Calculations on Mg7Sn (P-6m2) with SCAN yield an enthalpy of formation of -0.07 eV per atom. Calculations on ScRh2PtB (P4/mmm) with RPA@r²SCAN (remark: doubtful: it includes the strain energy of another functional's geometry) yield an enthalpy of formation of -0.79 eV per atom. With rev-vdW-DF2, we obtain for Ta2Pt2S6TeSe (Cm) (remark: doubtful: it includes the strain energy of another functional's geometry) an enthalpy of formation of -0.67 eV per atom. With hybrid DFT (HSE06), we obtain for Zr2PdNi3Al2 (P3m1) (remark: doubtful: it includes the strain energy of another functional's geometry) an enthalpy of formation of -0.74 eV per atom. With hybrid DFT (HSE06), we obtain for Ni2AgSn (Ama2) an enthalpy of formation of 0.03 eV per atom. With SevenNet-l3i5 (machine-learned potential), we obtain for PuGa2 (P6/mmm) an enthalpy of formation of -0.50 eV per atom. Experiment gives PuGa2 (P6/mmm) a formation enthalpy of -189.9 kJ/mol, or -0.6562 eV/atom (solution calorimetry). Calculations on MoN (Pnma) with DFT (LDA) (remark: doubtful: it includes the strain energy of another functional's geometry) yield an enthalpy of formation of -0.82 eV per atom. Measurements on MoN (phase not stated) find a formation enthalpy of -70 kJ/mol. With WC, we obtain for CaIn3 (Pm-3m) an enthalpy of formation of -0.38 eV per atom. With DFT (r2SCAN), we obtain for ZnNi5 (P6/mmm) an enthalpy of formation of 0.18 eV per atom. With DFT (r2SCAN), we obtain for Sc6Sn2N (P-3m1) an enthalpy of formation of -0.93 eV per atom. With hybrid DFT (HSE06), we obtain for CuSbTe (Pmn2_1) (remark: doubtful: it includes the strain energy of another functional's geometry) an enthalpy of formation of 0.00 eV per atom. Calculations on La3YSc2O9 (P3m1) with DFT-PBEsol yield an enthalpy of formation of -3.46 eV per atom. Calculations on SnGeSi4 (P3m1) with DFT (LDA) yield an enthalpy of formation of 0.09 eV per atom. Calculations on RuAl3 (P6_3/mmc) with DFT (r2SCAN) yield an enthalpy of formation of -0.59 eV per atom. Calculations on TiCdMg2 (P4/mmm) with BEEF-vdW yield an enthalpy of formation of 0.07 eV per atom. With SevenNet-l3i5 (machine-learned potential), we obtain for Ru3IrGa4 (R-3m) an enthalpy of formation of -0.36 eV per atom. Calculations on B7Bi3As2Sb2 (R3m) with WC (remark: doubtful: it includes the strain energy of another functional's geometry) yield an enthalpy of formation of 0.53 eV per atom. With SevenNet-0 (machine-learned potential), we obtain for Zr6CuBi2 (P-62m) an enthalpy of formation of -0.28 eV per atom. With DFT (r2SCAN), we obtain for MoWPt4 (C2/m) an enthalpy of formation of -0.37 eV per atom. With vdW-DF-cx, we obtain for BaLa2Co (R-3m) an enthalpy of formation of 0.04 eV per atom. With hybrid DFT (HSE06), we obtain for Sn2Ge3Se3Te2 (R-3m) (remark: doubtful: it includes the strain energy of another functional's geometry) an enthalpy of formation of -0.19 eV per atom. With DFT-PBEsol, we obtain for TiNi5 (C2/m) an enthalpy of formation of -0.30 eV per atom. Calculations on InB2P3 (P6_3/m) with SOGGA (remark: doubtful: it includes the strain energy of another functional's geometry) yield an enthalpy of formation of 0.26 eV per atom. Calculations on Zn2GePbP4 (I-4) with DFT-PBEsol yield an enthalpy of formation of -0.09 eV per atom. With rev-vdW-DF2, we obtain for TiNbMo2S8 (P-6m2) an enthalpy of formation of -1.14 eV per atom. With RPA@r²SCAN, we obtain for SO2 (Fm-3m) an enthalpy of formation of 0.66 eV per atom. Calculations on CrFe2Ni9 (P4/mmm) with DFT-PBEsol yield an enthalpy of formation of -0.05 eV per atom. With LAK, we obtain for Au2Nb2SeS5 (Cm) (remark: doubtful: it includes the strain energy of another functional's geometry) an enthalpy of formation of -0.71 eV per atom. Calculations on Pd5PbSb (P4/mmm) with WC (remark: doubtful: it includes the strain energy of another functional's geometry) yield an enthalpy of formation of -0.29 eV per atom. With MACE-MPA-0 (machine-learned potential), we obtain for In5GaN3Sb3 (P3m1) an enthalpy of formation of 0.06 eV per atom. Calculations on Sr2Ca2Sb2S (I4/mmm) with MS-PBEl yield an enthalpy of formation of -1.35 eV per atom. With optB88-vdW, we obtain for TiNbMn4 (F-43m) (remark: doubtful: it includes the strain energy of another functional's geometry) an enthalpy of formation of -0.23 eV per atom.